r²SCAN+rVV10 run on NaF (space group P4₂/mcm) finished: formation energy from the elements = -2.94 eV per atom; vs experiment: NaF (Fm-3m): formation enthalpy -135.94 kcal/mol (298 K)
HSE06 run on Cu2ZrCl6 (space group C2/m) finished: calculated electronic band gap = 3.20 eV
r2SCAN run on MgRuAs (space group P4/nmm) finished: net magnetization = 0.00 μB/atom
r²SCAN with independent particles and HSE06's gap run on NaCN phase III, gap: HSE06, wavelength: 589, thickness: 500 finished: ε∞ (IPA) = 2.34
r2SCAN run on Ti₂CrFe (space group Fm3̄m) finished: mean atomic volume = 13.8 Å³/atom
G0W0@r²SCAN run on PmTaO₄ (space group P2₁/c), start: r²SCAN (remark: 4f levels left out) finished: smallest direct quasiparticle gap from G0W0 on top of r2SCAN = 5.82 eV, smallest vertical gap minus band gap by single-shot GW on r2SCAN orbitals = 0.14 eV
r²SCAN+rVV10 run on Cs₄SbP₃ (space group Pmmm) finished: mass density = 3.59 g cm⁻³, decomposition energy ΔEd (compound minus competing phases) = 120 meV/atom, cohesive energy per atom = 2.57 eV per atom
r²SCAN+rVV10 run on Cs2Sn2O3 (space group R-3m) finished: mean atomic volume = 25.4 Å³/atom; vs experiment: Cs2Sn2O3 (Pnma): volume 26.63 Å³/atom (diffraction)